Simulation summary

DFT (r2SCAN) run on CsMg2(BF4)5 (P-1) finished: net magnetic moment = 0.00 μB per atom
DFT (r2SCAN) run on Al2(CN2)3 (Imm2) finished: net magnetic moment = 0.00 μB per atom
a hybrid's calculation of manganese's light (HSE06 ΔSCF on r2SCAN+U's structure, scaled to measurement) run on Sr2CdWO6 (P21/c) finished: energy of Mn²⁺'s emission = 1.81 eV
DFT (r2SCAN) run on CsRh28Te4 (P4/mmm) finished: density = 9.72 g/cm³, energy above competing phases = 26 meV/atom, cohesive energy = 5.03 eV/atom, states at Fermi level = 1.01 per eV per atom
a hybrid's calculation of manganese's light (HSE06 ΔSCF on r2SCAN+U's structure, scaled to measurement) run on LiMgZn2GaO5 (P21), ion: Mn2+, site: Mg finished: energy of Mn²⁺'s emission = 2.32 eV
DFT (r2SCAN) run on Co3Ge5ReTe3 (Pc, No. 7) finished: net magnetic moment = 0.00 μB per atom
vdW-DF3-opt2 run on Bi2Ge2S5 (P-3m1, No. 164) finished: volume = 23.2 Å³ per atom
DFT (r2SCAN) run on AlAs2O6 (P63) finished: formation energy = -1.86 eV per atom
r2SCAN+rVV10 run on Al2InN3 (Cmc2_1, No. 36) finished: bulk modulus = 189 GPa
DFT (r2SCAN) run on AlHfNi14 (P4/mmm, No. 123) finished: formation energy = -0.17 eV per atom
DFT (r2SCAN) run on Al3MoZr2 (R-3m, No. 166) finished: shear modulus = 86 GPa, Young's modulus = 213 GPa
DFT (r2SCAN) run on Zr3Au2C2 (R-3m) finished: density = 10.09 g/cm³, cohesive energy = 6.41 eV/atom, states at Fermi level = 0.27 per eV per atom